AsISe (space group P21/c) by RPBE (remark: it relaxed far from the starting structure) => formation energy -0.16 eV atom⁻¹
GeIn2Na2Se6 (space group Cc), geometry from r2SCAN plus rVV10 nonlocal correlation by HSE06 with spin-orbit coupling => computed band gap E_g 2.30 eV [measured: band gap = 2.47 eV (monoclinic)]
rhombohedral gallium trifluoride by GGA-PBEsol => mean atomic volume 11.8 Å^3/atom [measured: volume = 11.77 Å³/atom (293 K, diffraction)]
A-type praseodymium sesquioxide by vdW-DF-cx (remark: 4f levels left out) => computed minimum direct band gap 4.03 eV
Ba2InSbSe5 (space group Cmc21) by HSE => cell parameter a 4.302 Å, b-axis lattice constant 19.223 Å, length of lattice vector c 13.265 Å [measured: a = 4.305, b = 18.968, c = 13.034 Å (153 K, X-ray diffraction, on the paper's own axes)]
eta-Ni3Ti by HSEsol => B_0 232 GPa
pyrite-type platinum diantimonide (space group Pa-3) by PBE0 => cell parameter a 6.461 Å [measured: a = 6.43 Å (cubic)]
rock-salt lead(II) telluride, geometry from r2SCAN plus rVV10 nonlocal correlation by PBEsol-1/2 => computed band gap E_g 1.87 eV [measured: band gap = 0.31 eV (cubic, 298 K)]
Ba2InSe5Y (space group Cmc21) by r2SCAN0 => computed band gap E_g 3.06 eV [measured: band gap = 2.31 eV (powder, diffuse reflectance)]
CsPbI2Br (space group Pnma) by r2SCAN+D4 => mean atomic volume 45.2 Å^3/atom [measured: CsPbI2Br (P21/m): volume = 48.16 Å³/atom (295 K, diffraction)]
rock-salt chromium mononitride (space group Fm-3m) by MS2 => spin magnetic moment μ_S on the chromium atom 2.24 Bohr magnetons [measured: ordered moment = 2.4 μB (for Cr, in the orthorhombic phase below the Néel point, by neutron diffraction)]
sodium ditungstate (Na2W2O7) (space group Cmce) by HSE06+D3 (remark: D3 may have made this false) => computed minimum direct band gap 5.57 eV